Calculated properties

Compound, Symmetry, Case, Theory, Remark, Result, experimental value
Ba2SbTaO6, P4/mmm, -, PBE, -, volume 15.6 Å³ per atom, -
wurtzite InN, P63mc, -, HSE06, -, calculated band gap 0.38 eV, "band gap = 0.69 eV (wurtzite, 0 K)"
CoPtPdNi, Cmmm, +0.5% axial strain in the [001] direction, PBE, -, longest distance from Pd to its first shell of neighbours 2.805 Å; mean transverse strain -0.149 %, -
Ag2ZnSiSe4, P1, -, HSE06, -, calculated band gap 1.41 eV, -
In5AlN6, R3, -3.6% (0001) biaxial strain, PBE, -, volume 14.3 Å³ per atom, -
arsenic, Pm-3m, -, PBEsol, -, volume 19.5 Å³ per atom, "As (R-3m): volume = 21.30 Å³/atom (4 K, diffraction)"
In2GaAs3, I-4m2, +1.2% (001) biaxial strain, PBE+D4, -, calculated band gap 0.00 eV, -
InGa2P2As, P3m1, under 6 GPa, rev-vdW-DF2, -, volume 21.8 Å³ per atom, -
Fe2CoPd, P4/mmm, "(001) in-plane biaxial strain of -3.6%, no out-of-plane cell relaxation", PET-OMat-S (machine-learned potential), -, "energy relative to the unstrained cell 33.00 meV/atom; mean in-plane stress, positive in tension -4.027 GPa", -
WCrO6, P4/mmm, under 3 GPa, PBE, -, density of states within about 0.2 eV of the Fermi level 0.405 states/eV per atom, -
pyrite-type RuS2, Pa-3, -, LDA, -, volume 14.2 Å³ per atom, volume = 14.72 Å³/atom (diffraction)
zinc-blende ZnO, -, -1% (111) biaxial strain, PBE, -, volume 12.1 Å³ per atom, "unstrained ZnO (P63mc): volume = 11.90 Å³/atom (293 K, diffraction)"
cobalt monosilicide, Pnma, -, PBEsol, -, volume 11.4 Å³ per atom, -
Ge2SeTe, P3m1, +1.5% axial strain in the [11-20] direction, PBEsol, -, "energy relative to the unstrained cell 1.215 meV/atom; uniaxial stress, positive in tension 1.166 GPa", -
ScI3, P-31m, -, PBE+D3(BJ), -, calculated band gap 1.92 eV, -
chromium thiophosphate, C2/m, -2.25% (001) biaxial strain, rev-vdW-DF2, doubtful, mean electron effective mass 1.21 electron masses, -
In2Al4As4BiP, P3m1, -, r2SCAN, -, density of states within about 0.4 eV of the Fermi level 0.133 states/eV per atom, -
InAl2P3, I-4m2, -, PBEsol, -, elastic constant C33 113.2 GPa; elastic constant C44 52.71 GPa; Poisson's ratio (Hill average) 0.284; Vickers hardness (empirical estimate) 6.105 GPa; longitudinal speed of sound in a polycrystal 6.374 km/s; transverse speed of sound in a polycrystal 3.502 km/s, -
TiTaCSi, R3m, -, PET-OMat-S (machine-learned potential), -, volume 13.6 Å³ per atom, -
MoSiC2, P3m1, -, PBEsol, -, density of states within about 0.2 eV of the Fermi level 0.425 states/eV per atom, -
CaF2-type cobalt disilicide, -, under 5 GPa, LDA, without LO-TO splitting, highest zone-center phonon frequency 364 cm⁻¹, -
InGaN2, P3m1, -4.5% uniaxial strain along [1-100], r2SCAN, -, "energy relative to the unstrained cell 17.43 meV/atom; uniaxial stress, positive in tension -8.954 GPa", -
Na8Li3InPb4, P-6m2, -, PBE, -, density 4.001 g/cm³; mean distance to the nearest neighbour 3.167 Å; lattice constant a 5.152 Å; lattice constant c 20.73 Å; mean distance from the Li site to its first shell of neighbours 3.228 Å, -
diamond-cubic Ge, Fd-3m, -, PET-MAD-S 1.6 (machine-learned potential), -, bulk modulus 60 GPa, bulk modulus = 77 GPa (298 K)
Cu2ScN2I, I-4m2, -, PBE, -, density 6.152 g/cm³; mean distance to the nearest neighbour 2.190 Å; lattice constant a 4.044 Å; lattice constant c 10.79 Å; mean distance from the Sc site to its 4 nearest neighbours 2.139 Å, -
lithium hafnate, C2/c, -, LDA, -, volume 9.5 Å³ per atom, -
cubic perovskite potassium niobate, -, -, PBEsol, -, calculated smallest direct gap 2.184 eV, -
Ba2SmPaO6, Fm-3m, -, MACE-MPA-0 (machine-learned potential), -, shear modulus (Hill average) 57.84 GPa; Young's modulus (Hill average) 149.0 GPa; elastic constant C11 216.7 GPa; elastic constant C12 67.66 GPa; elastic constant C44 48.79 GPa; Poisson's ratio (Hill average) 0.288, -
CdZnTe2, R3m, -1.2% (0001) biaxial strain, PBE+D3, -, volume 31.3 Å³ per atom, -
TlSe-type thallium indium ditelluride, -, lattice fixed to that of TlInSe2, r2SCAN, -, mean distance to the nearest neighbour 2.949 Å; mean distance from the Te site to its 2 nearest neighbours 2.785 Å, -
hexagonal boron nitride, -, -, r2SCAN, doubtful: it includes the strain energy of another functional's geometry, energy relative to the P-6m2 structure 1.76 meV/atom, -
baddeleyite-type hafnia, -, -2% (001) biaxial strain, PBE, -, calculated smallest direct gap 4.326 eV, "unstrained HfO2 (monoclinic, P21/c): smallest direct gap = 5.61 eV (powder, 300 K, diffuse reflectance)"